Crystal; Symmetry; Method; Result; experiment
cubic zirconium oxide sulfide; -; r2SCAN; volume 15.6 Å³/atom; volume = 15.40 Å³/atom (diffraction)
rhombohedral SbBO3; R3c, no. 161; r2SCAN; "mass per unit volume 4.24 g/cm^3; signed distance to the hull of all other phases (positive above) 77 meV atom⁻¹; atomization energy per atom 5.37 eV/atom"; -
rhombohedral Zr2PCl2; R-3m, no. 166; optB86b-vdW; total magnetic moment per atom 0.00 μB/atom; -
anti-Ruddlesden–Popper Ba4As2O; I4/mmm, no. 139; HSE06; formation energy per atom -1.65 eV/atom; -